How well do first-principles methods describe DyHg2 (P6/mmm)?

Volume
- calculated, DFT (r2SCAN): 23.57 Å³/atom
- expt.: 23.27 Å³/atom (diffraction)